{"formula": "mawbyite (PbFe2(AsO4)2(OH)2)", "xc": "HSE06", "calculated direct band gap [eV]": 3.25, "calculated band-gap energy (incl. SOC) [eV]": 3.20}
{"formula": "Sr3Ga3N5 (strontium gallium nitride)", "sg": "P-1, triclinic", "xc": "GW (G0W0 from r²SCAN)", "calculated direct band gap [eV]": 2.76, "Z(VBM)": 0.76, "CBM quasiparticle weight Z": 0.81, "calculated band-gap energy (incl. SOC) [eV]": 2.76, "calculated minimum vertical band gap in the presence of SOC [eV]": 2.76}
{"formula": "LiScVO4", "sg": "Imma", "xc": "HSE06", "calculated direct band gap [eV]": 3.03}
{"formula": "TlCu3S2 (thallium copper sulfide)", "sg": "C2/m, monoclinic", "xc": "HSE06", "calculated direct band gap [eV]": 1.32, "calculated band-gap energy (incl. SOC) [eV]": 1.00, "calculated minimum vertical band gap in the presence of SOC [eV]": 1.24}
{"formula": "Li4NiSbO6", "sg": "C2, monoclinic", "xc": "HSE06", "calculated direct band gap [eV]": 2.39, "calculated band-gap energy (incl. SOC) [eV]": 2.28}
{"formula": "Y2(SO4)3", "sg": "C2/c, monoclinic", "xc": "HSE06", "calculated direct band gap [eV]": 7.42, "calculated band-gap energy (incl. SOC) [eV]": 7.37}
{"formula": "AgNO3", "sg": "R3c", "xc": "HSE06", "calculated direct band gap [eV]": 3.74, "calculated band-gap energy (incl. SOC) [eV]": 3.52}
{"formula": "C16H26O2S2", "sg": "P-1", "xc": "HSE06", "calculated direct band gap [eV]": 4.66, "calculated band-gap energy (incl. SOC) [eV]": 4.64}
{"formula": "Ba3CaSn2O6 (barium calcium tin oxide)", "sg": "P-3m1, trigonal", "xc": "HSE06", "calculated direct band gap [eV]": 2.88, "calculated band-gap energy (incl. SOC) [eV]": 2.57, "calculated minimum vertical band gap in the presence of SOC [eV]": 2.85}
{"formula": "CsZn2ScBr8 (cesium zinc scandium bromide)", "sg": "R-3, rhombohedral", "xc": "HSE06", "calculated direct band gap [eV]": 3.63, "calculated band-gap energy (incl. SOC) [eV]": 3.48}
{"formula": "Cs2RbK2ReO6", "sg": "C2/m, monoclinic", "xc": "HSE06", "calculated direct band gap [eV]": 3.60, "calculated band-gap energy (incl. SOC) [eV]": 3.55, "calculated minimum vertical band gap in the presence of SOC [eV]": 3.56}
{"formula": "olivine-type CaMgGeO4", "xc": "GW (G0W0 from r²SCAN)", "calculated direct band gap [eV]": 6.80, "Z(VBM)": 0.79, "CBM quasiparticle weight Z": 0.85, "calculated band-gap energy (incl. SOC) [eV]": 6.78, "calculated minimum vertical band gap in the presence of SOC [eV]": 6.80}
{"formula": "MnP4O11", "sg": "P21/c, monoclinic", "xc": "HSE06", "calculated direct band gap [eV]": 5.61}
{"formula": "CuPt-ordered GaAlAs2", "sg": "R3m", "xc": "GW (G0W0 from r²SCAN)", "calculated direct band gap [eV]": 1.92, "Z(VBM)": 0.78, "CBM quasiparticle weight Z": 0.79, "calculated band-gap energy (incl. SOC) [eV]": 1.82, "calculated minimum vertical band gap in the presence of SOC [eV]": 1.82}
{"formula": "Sr2BiPuO6 (strontium bismuth plutonium oxide)", "sg": "C2/m, monoclinic", "xc": "HSE06", "calculated direct band gap [eV]": 2.38}
{"formula": "2H-WTe2", "sg": "P63/mmc, hexagonal", "xc": "HSE06", "calculated direct band gap [eV]": 1.36, "calculated band-gap energy (incl. SOC) [eV]": 0.97, "calculated minimum vertical band gap in the presence of SOC [eV]": 1.05, "measured": "WTe2 (1T' monolayer, Pmn21): band gap = 0.06 eV (monolayer, film, ARPES)"}
{"formula": "C13H9Cu2IN4", "sg": "P21/m, monoclinic", "xc": "HSE06", "calculated direct band gap [eV]": 2.41, "calculated band-gap energy (incl. SOC) [eV]": 2.34, "calculated minimum vertical band gap in the presence of SOC [eV]": 2.36}
{"formula": "SrRuSbO6", "sg": "P312, trigonal", "xc": "r2SCAN", "calculated direct band gap [eV]": 1.36, "calculated band-gap energy (incl. SOC) [eV]": 1.30}
{"formula": "CdHCl3", "sg": "P21/m", "xc": "HSE06", "calculated direct band gap [eV]": 5.15, "calculated band-gap energy (incl. SOC) [eV]": 5.04}
{"formula": "BaAgNbS4 (barium silver niobium sulfide)", "sg": "P21/m, monoclinic", "xc": "HSE06", "calculated direct band gap [eV]": 2.77, "calculated band-gap energy (incl. SOC) [eV]": 2.62}
{"formula": "Zn2PaI8 (zinc protactinium iodide)", "sg": "C2/m, monoclinic", "xc": "HSE06", "calculated direct band gap [eV]": 3.18}
{"formula": "LiSr2CuAs2 (lithium strontium copper arsenide)", "sg": "P-6m2, hexagonal", "xc": "HSE06", "calculated direct band gap [eV]": 1.22, "calculated band-gap energy (incl. SOC) [eV]": 1.18}
{"formula": "C12H12Br2CdN2O2", "sg": "P-1, triclinic", "xc": "HSE06", "calculated direct band gap [eV]": 3.65, "calculated band-gap energy (incl. SOC) [eV]": 3.46}
{"formula": "C4H14CdCl4N2", "sg": "P21/c", "xc": "HSE06", "calculated direct band gap [eV]": 4.93, "calculated band-gap energy (incl. SOC) [eV]": 4.88}
{"formula": "Ba4Sb4Se11", "sg": "Pnnm, orthorhombic", "xc": "r²SCAN+rVV10", "calculated direct band gap [eV]": 1.35, "calculated band-gap energy (incl. SOC) [eV]": 1.29}
{"formula": "AgScF4 (silver scandium fluoride)", "sg": "P21/c, monoclinic", "xc": "r2SCAN", "calculated direct band gap [eV]": 2.87}
{"formula": "Ba6Si2O", "sg": "P21/c", "xc": "HSE06", "calculated direct band gap [eV]": 0.33, "calculated band-gap energy (incl. SOC) [eV]": 0.32, "calculated minimum vertical band gap in the presence of SOC [eV]": 0.32}
{"formula": "Mo2O2(PO4)(P2O7)", "sg": "P21/c, monoclinic", "xc": "r²SCAN+U", "calculated direct band gap [eV]": 0.87}
{"formula": "RbTl(SO4)2", "sg": "R32, rhombohedral", "xc": "HSE06", "calculated direct band gap [eV]": 3.91, "calculated band-gap energy (incl. SOC) [eV]": 3.90, "calculated minimum vertical band gap in the presence of SOC [eV]": 3.92}
{"formula": "NaFe4Mo5O20 (sodium iron molybdenum oxide)", "sg": "P-1, triclinic", "xc": "HSE06", "calculated direct band gap [eV]": 1.11}
{"formula": "K2Pd(SeO4)2", "sg": "P-1, triclinic", "xc": "HSE06", "calculated direct band gap [eV]": 3.85, "calculated band-gap energy (incl. SOC) [eV]": 3.79}
{"formula": "Tl3Pu2TiS6", "sg": "C2/m", "xc": "HSE06", "calculated direct band gap [eV]": 1.80}